hexagonal In1 Mg5 (#189) (+0.75% uniaxial strain along [0001]) was studied in PBE, where its cell volume per atom equals 23.0 Å³ per atom.
hcp Cd (P63/mmc) was studied in PET-OMAD-S (machine-learned potential), where its cell volume per atom equals 21.0 Å³ per atom. Measurements on it find a volume of 21.59 Å³/atom (diffraction).
Within PBE+D3, wurtzite AlN (P63mc) (+2.4% biaxial strain in the (11-20) plane) is found to have a cell volume per atom of 10.9 Å³ per atom. Experimentally, unstrained AlN (P63mc) has a volume of 10.43 Å³/atom (diffraction).
Within r²SCAN+D3(BJ), hexagonal Ga1 Nb1 Se2 Te2 (#187) is found to have a cell volume per atom of 24.0 Å³ per atom.
trigonal Cd2 Hg1 S2 Se1 (#156) (-0.8% biaxial strain in the (0001) plane) was studied in PET-OMAD-S (machine-learned potential), where its cell volume per atom equals 25.8 Å³ per atom.
TiWO5 (I4mm) was studied in r²SCAN+rVV10, where its cell volume per atom equals 17.3 Å³ per atom.
Within PBE, Ni3AgBi (P-6m2) is found to have a cell volume per atom of 16.4 Å³ per atom.
SrTiO3 (R3m) was studied in SevenNet-l3i5 (machine-learned potential), where its cell volume per atom equals 12.4 Å³ per atom. Measurements on SrTiO3 (Pm-3m) find a volume of 11.91 Å³/atom (diffraction).
hexagonal Cr1 Ge3 La1 (#194) (+3% biaxial strain in the (10-10) plane) was studied in PBEsol, where its cell volume per atom equals 19.2 Å³ per atom. Experimentally, unstrained Cr1 Ge3 La1 (P63/mmc) has a volume of 19.20 Å³/atom (295 K, diffraction).
Within r2SCAN, trigonal Al8 N3 P2 Sb3 (#156) is found to have a cell volume per atom of 18.3 Å³ per atom.
orthorhombic Al1 As1 B1 Sb1 (#25) was studied in PBE+D3(BJ), where its cell volume per atom equals 20.5 Å³ per atom.
tetragonal Ba1 In2 (#129) (-4.5% uniaxial strain along [110]) was studied in PBEsol, where its cell volume per atom equals 32.3 Å³ per atom.
Within PET-OMAD-S (machine-learned potential), trigonal K1.5Na0.5CrO4 (at 6 GPa) is found to have a cell volume per atom of 13.7 Å³ per atom. As measured, K1.5Na0.5CrO4 (P-3m1) at ambient pressure has a volume of 15.96 Å³/atom (diffraction).
Within PBEsol, hexagonal Mo3 Te3 Tl1 (#176) (-1.6% uniaxial strain along [0001]) is found to have a cell volume per atom of 25.0 Å³ per atom. When unstrained Mo3 Te3 Tl1 (P63/m) is measured, the volume is 25.20 Å³/atom (diffraction).
cubic K1 O6 Te2 (#227) was studied in PBE, where its cell volume per atom equals 16.1 Å³ per atom. When K1 O6 Te2 (C2/m) is measured, the volume is 14.34 Å³/atom (diffraction).
Within PET-OMat-S (machine-learned potential), monoclinic Cu2 Li3 O6 Sb1 (#12) is found to have a cell volume per atom of 10.1 Å³ per atom.